Computed values

| Formula | Symmetry | System | Method | Remark | Result | measured |
|---|---|---|---|---|---|---|
| RbCrTe2 | R3m | - | optB86b-vdW+U | - | net magnetic moment 0.75 μB per atom | - |
| Bi2S2Se | R-3m | - | LDA | doubtful | hole mass (harmonic mean over directions) 0.600 m_e | - |
| TiMoSi4 | C2/m | - | rev-vdW-DF2 | doubtful: it includes the strain energy of another functional's geometry | formation energy -0.43 eV per atom | - |
| Ba2ZrTiO6 | Fm-3m | +1.5% uniaxial strain along [111] | TM | - | calculated smallest direct gap 2.397 eV | - |
| RhCo4 | I4/m | - | r²SCAN | - | net magnetic moment 1.71 μB per atom | - |
| P2SSe2 | C2/m | - | LDA | - | volume 19.6 Å³ per atom | - |
| Cs2LiTlCl6 | Fm-3m | - | r²SCAN | - | static dielectric constant 14.2 | - |
| BaWS4 | I41/amd | - | LDA | - | formation energy -1.12 eV per atom | - |
| NaKH2 | R3m | - | SevenNet-0 (machine-learned potential) | without LO-TO splitting | highest zone-center phonon frequency 726 cm⁻¹ | - |
| Sc2NbAlC | P4/mmm | - | PBEsol | without LO-TO splitting | highest zone-center phonon frequency 647 cm⁻¹ | - |
| ScAl2N3 | P3m1 | under 16 GPa pressure | HSE12 | - | calculated smallest direct gap 4.700 eV | - |
| PdNiBi | P-62m | - | HSE06 | - | lowest optical phonon at the zone centre (negative if imaginary) 35.90 cm⁻¹ | - |
| Nb2Al | I4/mmm | - | r²SCAN | - | calculated band gap 0.00 eV | Nb2Al (P42/mnm): band gap = 0 eV (a metal, no gap) |
| delta′-NbN | P63/mmc | +1.6% uniaxial strain along [0001] | r2SCAN+rVV10 | - | volume 10.7 Å³ per atom | unstrained NbN (P63/mmc): volume = 10.55 Å³/atom (diffraction) |
| Na2Ni3Se4 | Fmmm | - | r2SCAN+rVV10 | doubtful: the gap is so narrow that the bands may be crossed or inverted | calculated band gap 0.11 eV | - |
| Na2ZnSnSTe3 | Cm | - | PBEsol | - | lowest optical phonon at the zone centre (negative if imaginary) 32.24 cm⁻¹ | - |
| Zn2Ge | Fm-3m | - | PET-MAD-S 1.6 (machine-learned potential) | - | lowest optical phonon at the zone centre (negative if imaginary) 135.3 cm⁻¹ | - |
| Mg6LaTi | P4/mmm | - | r²SCAN | not the ground state | volume 23.8 Å³ per atom | - |
| Li2CdI4 | Cmmm | - | PBEsol | - | calculated band gap 2.04 eV | - |
| LaNiO3 | Imma | - | LDA | - | density of states within about 0.4 eV of the Fermi level 0.483 states/eV per atom | - |
| NbSi | Pnma | - | TPSS | - | volume 15.3 Å³ per atom | - |
| MgTiZn2 | Fm-3m | - | PBEsol | - | volume 15.6 Å³ per atom | - |
| calcium ferrite-type strontium indate | - | (010) plane strained biaxially by -3% | optB86b-vdW | - | calculated band gap 2.11 eV | unstrained SrIn2O4 (tunnel structure, Pnma): band gap = 3.6 eV |
| RhPt5 | C2/m | +3.6% [100] uniaxial strain | SevenNet-0 (machine-learned potential) | without LO-TO splitting | highest zone-center phonon frequency 168 cm⁻¹ | - |